First-principles data

B2 CsCl
functional: PBE0
rigidity modulus μ of the isotropic aggregate: 8.62 GPa
isotropic Young's modulus: 21.9 GPa
orientation-averaged Poisson's ratio: 0.268
elastic stiffness coefficient c11: 34.6 GPa
elastic stiffness coefficient c12: 6.3 GPa
elastic stiffness coefficient c13: 6.3 GPa
lab value: shear modulus 10.1 GPa (298 K, Hill average of single-crystal elastic constants, ultrasonic), Young's modulus 25 GPa (cubic, 293 K, polycrystal average from single-crystal data), Poisson's ratio 0.27 (cubic, polycrystal, 293 K), C11 36.4 GPa (cesium chloride), C12 9.2 GPa (cesium chloride)

CaTaO₂N in Pmc2₁
functional: r2SCAN+rVV10
formation energy from the elements: -2.7 eV per atom

stibnite-type Bi₂S₃
functional: optB88-vdW
unit cell dimension a: 11.406 Å
cell parameter along the b axis: 4.026 Å
cell length c: 11.153 Å
lab value: a = 11.316, b = 3.971, c = 11.178 Å (diffraction, on the paper's own axes)

celestine (SrSO₄), on the r2SCAN+rVV10 structure
functional: r²SCAN
remark: of the electrons alone, at long wavelengths
optical refractive index: 1.65
birefringence δ: 0.0125
lab value: refractive index 1.622 (celestine), size of the birefringence 0.009 (celestite, single crystal, at 589 nm)

wittichenite (BiCu₃S₃)
functional: r2SCANh
unit cell dimension a: 6.681 Å
cell parameter along the b axis: 7.785 Å
cell length c: 10.420 Å
lab value: a = 6.706 Å (300 K, powder XRD, on the paper's own axes)

TlGaTe₂ in I4/mcm
functional: r²SCAN
cohesive energy (Ec): 2.82 eV per atom

Cs2AgBiCl6 double perovskite in Fm-3m
functional: r2SCAN-L
computed minimum direct energy gap: 3.04 eV

malayaite (CaSnSiO₅)
functional: revPBE
static k value: 18
lab value: static permittivity 11.4 (polycrystal, microwave dielectric measurement)

SrMn₂As₂ in P3̄m1
functional: revPBE+D3
unit cell dimension a: 4.145 Å
cell length c: 7.163 Å
lab value: a = 4.296, c = 7.3 Å (trigonal CaAl2Si2-type, 300 K, hexagonal setting, powder XRD Rietveld)

NaCl-type YbS
functional: RPBE
bulk modulus B0: 52 GPa
lab value: bulk modulus 74 GPa

H-phase Ti₂AlC
functional: GGA-PBE
elastic stiffness coefficient c33: 270 GPa
elastic stiffness coefficient c44: 109 GPa
elastic stiffness coefficient c66: 120 GPa

MnTiO₃-I
functional: BEEF-vdW
remark: in its own antiferromagnetic order
net magnetic moment μ: 0.0 μB/atom